DFT results

crystal & symmetry & system & functional & remark & result & lab value \\
\hline
V2Cu3Rb2S8 & C2 & - & r²SCAN & - & net magnetization 0.00 Bohr magnetons per atom & - \\
Rh2Cs3Cl9 & R3m & - & GGA-PBE & - & calculated lowest direct bandgap 1.56 eV & - \\
Mn3Co2O8 & R-3m & - & r²SCAN & - & density 5.14 g/cc; decomposition energy (negative if stable) 71 meV atom⁻¹; atomization energy per atom 4.95 eV atom⁻¹ & Mn3Co2O8 (orthorhombic, Pmn21): density = 5.13 g/cm³ \\
OsRh2Na5O8 & C2/m & - & r²SCAN & - & density 6.05 g/cc; atomization energy per atom 4.36 eV atom⁻¹ & - \\
RuAcO3 & Pm-3m & - & r²SCAN & the magnetic order is undecided & maximum local moment m_max 0.52 μB; magnetization 0.00 T; abs((N_↑ − N_↓)/(N_↑ + N_↓)) at EF 0.0 %; energetic preference for ferromagnetism over the lowest-lying alternative ordering -3 meV per magnetic atom & - \\
chromium(III) oxychloride (CrOCl) & Pmmn & - & GGA-PBE & - & maximum local moment m_max 2.37 μB; magnetization 0.00 T; energetic preference for ferromagnetism over the lowest-lying alternative ordering -5 meV per magnetic atom & - \\
beta-Mo8O23 & - & ISPIN = 1 & r²SCAN+rVV10 & - & average volume per atom 14.1 Å³ per atom & Mo8O23 (P2/c): volume = 14.21 Å³/atom (diffraction) \\
Ga2Dy4Sr9O18 & P-3c1 & - & HSE & 4f moments left out & net magnetization 0.00 Bohr magnetons per atom & - \\
Ir4LaCa & F-43m & ISPIN = 1 & r²SCAN & - & density 14.19 g/cc; atomization energy per atom 6.41 eV atom⁻¹; DOS at the Fermi level 1.06 per eV per atom & - \\
Ra2FeRuO6 & P63mc & - & PBEsol+DMFT at 600 K, paramagnetic & - & maximum root-mean-square z component of the instantaneous local moment in DMFT 4.65 μB; largest PM-state long-lived site magnetic moment along one axis calculated with DMFT 4.6 μB; Eg (DMFT, paramagnetic) 0.9 eV & - \\
BaGe(BO3)2 & R-3 & - & GGA-PBE & - & average volume per atom 12.1 Å³ per atom & - \\
Al2NbTiZr2 & P-6m2 & - & r²SCAN & - & density 5.61 g/cc; decomposition energy (negative if stable) 64 meV atom⁻¹; atomization energy per atom 5.28 eV atom⁻¹; DOS at the Fermi level 0.73 per eV per atom & - \\
NbTiBaKO6 & R3m & - & r²SCAN & - & formation energy per atom -3.09 eV atom⁻¹ & - \\
AlLaKF7 & C2/m & - & r²SCANh & - & net magnetization 0.00 Bohr magnetons per atom & - \\
SnFe5S8 & R-3m & - & r²SCAN & - & density 4.23 g/cc; decomposition energy (negative if stable) 6 meV atom⁻¹; atomization energy per atom 4.12 eV atom⁻¹; DOS at the Fermi level 0.57 per eV per atom & - \\
Ti9N & P6_322 & - & r²SCAN & - & net magnetization 0.00 Bohr magnetons per atom & - \\